Simulation summary

monoclinic ordered Sn0.3125Ge0.0625Si0.625 [P2, monoclinic], +2% biaxial strain in the (100) plane / PBEsol / calculated band gap: 0.00 eV
hexagonal Ca3FeN3 [P6_3/m, hexagonal], +0.5% biaxial strain in the (0001) plane / AM05 / net magnetic moment μ: 0.00 μB per atom
TiMo2ReS8 [P3m1], +3% biaxial strain in the (0001) plane, other dimensions held / PBE+D3(BJ) / net magnetic moment μ: 0.01 μB per atom
orthorhombic ordered Si0.5Ge0.5O2 [Cmmm, orthorhombic] / LDA / calculated lowest direct bandgap: 2.875 eV
triclinic ordered Zr0.25Ti0.75O2 [P1, triclinic], -1% biaxial strain in the (001) plane / rigid-ion Morse (force field) / volume: 12.1 Å3/atom
InGe2SbS5, 2D form, +1.2% biaxial strain in its plane / r2SCAN (remark: doubtful) / E_vac − E_CBM: 4.68 eV
orthorhombic HfSiC2 [Pmm2, orthorhombic] / rev-vdW-DF2 / mean density of states in a window of roughly ±0.2 eV centred on EF: 0.372 states/eV per atom
rhombohedral Au4Ge3 [R-3m, rhombohedral] / PBE+D3(BJ) / volume: 18.5 Å3/atom
Sn2Ge2SeTe3 [Cm], -3% uniaxial strain along [001] / revPBE / calculated lowest direct bandgap: 0.358 eV
hexagonal barium iodide [P-62m, hexagonal] / PBEsol / volume: 40.0 Å3/atom; vs measured: BaI2 (Pnma): volume 42.18 Å³/atom (diffraction)
monoclinic ZnCdBi4O12 [Pm, monoclinic], -1.6% biaxial strain in the (100) plane / r2SCAN / calculated lowest direct bandgap: 0.201 eV
tetragonal CuAgCl2 [P4/mmm, tetragonal] / mBJ / conduction-band effective mass: 0.38 m_e
monoclinic YSc2InN4 [P2/m, monoclinic] / MACE-MPA-0 (machine-learned potential) / volume: 12.6 Å3/atom
olivine lithium cobalt phosphate, +1.5% uniaxial strain along [010] / PBE / volume: 10.3 Å3/atom; vs measured: unstrained LiCoPO4 (Pnma): volume 10.17 Å³/atom (298 K, diffraction)
WSe3 [Imma] / PBEsol / volume: 22.5 Å3/atom
β-gallium(III) oxide [C2/m, monoclinic], +1% biaxial strain in the (001) plane / MACE-MPA-0 (machine-learned potential) / volume: 11.1 Å3/atom; vs measured: unstrained Ga2O3 (C2/m): volume 10.44 Å³/atom (273 K, diffraction)